Calculated properties

Calculations on the (010) face of V2In2O7 [C2/m] with r2SCAN+U yield an adsorption energy of H2O on a metal or metalloid ion of -0.63 eV, an adsorption energy of NH3 on a metal or metalloid ion of -0.60 eV and an adsorption energy of H2O on a metal or metalloid ion less that of NH3 of -0.03 eV. With r2SCAN, we obtain for AlMg3Sr2 [P6_3/mmc] an energy of formation of -0.14 eV/atom. Calculations on TiRb2Te2Se [C2/c] with r2SCAN+rVV10 yield a calculated band gap of 0.86 eV. Calculations on SnBa3N [P6_3/mmc] with r2SCAN yield a volume of 34.6 Å³/atom. Experiment gives AgCd2GaS4 (Pmn21) a band gap of 2.28 eV (single crystal, 297 K, optical absorption edge). With HSE06, we obtain for AgCd2GaS4 [I-42m] a calculated band gap of 2.09 eV. Calculations on Cr8Y7LaTe8O48 [P-1] with r2SCAN+U yield a net moment of 0.00 μB/atom. Calculations on MoAl8Be8Si7N24 [P1] with r2SCAN yield a volume of 9.2 Å³/atom. With r2SCAN+rVV10, we obtain for IrLa6O12 [R-3] a net moment of 0.00 μB/atom. With r2SCAN, we obtain for Zn9Cu2Sc [I4_1/amd] a bulk modulus of 107 GPa. Calculations on the (131) face of BeHf4N2 [Cmcm] with r2SCAN yield a surface energy of 2.31 J/m2. Calculations on Ta3Nb2 [I4/mmm] with RPBE yield an adsorption energy of H by RPBE of -0.86 eV. With r2SCAN+U+rVV10, we obtain for the (100) face of MnCuO2 [C2/m] an ionization energy of 5.58 eV. Calculations on Cu2MgSnTe4 [I-42m] with HSE06+D3 yield a calculated band gap of 1.06 eV. With r2SCAN, we obtain for the (211) surface of BiCu2O4 [I41/a] (remark: may be polar) a surface energy of 0.85 J/m2. With a fit to the RPA's screening (on r2SCAN's bands), we obtain for CdK6Te4 [P6_3mc] an inverse range of the screening of 1.09 Å⁻¹. Calculations on Pd24IrCo7 [Pm-3m] with r2SCAN yield a shear modulus of 69 GPa and a Young's modulus of 185 GPa. With r2SCAN, against HSE06's band edges, we obtain for a silver interstitial defect (Ag_i) in Ti4Sr3BaO12 [I4mm] a defect's deepest level, from the nearer band edge of 1.47 eV. With r2SCAN, we obtain for byströmite (magnesium antimonate) (remark: no self-trapped carrier was found) an electron self-trapping energy of 0.00 eV and a self-trapping energy of an electron on a metal or metalloid of 0.00 eV. With r2SCAN, we obtain for Zr3C2 [R-3m] (spin polarisation off) an energy of formation of -0.85 eV/atom. Calculations on a zinc interstitial defect (Zn_i) in tungsten sulfoselenide [P-3m1] with the study of a defect in HSE06 (with r2SCAN+rVV10's lattice and size correction) yield a defect's donor level by HSE06, below the conduction-band bottom of 0.40 eV and a defect's deepest level by HSE06, from the nearer band edge of 0.64 eV. Calculations on the (010) face of SnZr2Sc [Cmcm] with r2SCAN yield an adsorption energy of H by r2SCAN of 0.19 eV. Calculations on the (201) face of CoSc3Ge2 [Pnma] with r2SCAN yield a work function of 3.82 eV. Calculations on Cr2LaCaO6 [Pmn2_1] with r2SCAN yield a bulk modulus of 198 GPa. Calculations on the (001) surface of CuAlP2S6 [P21] (slab: large) with the study of adsorption in HSE06 (starting from r2SCAN+rVV10's structures) yield an adsorption energy of CO by HSE06 of -0.21 eV.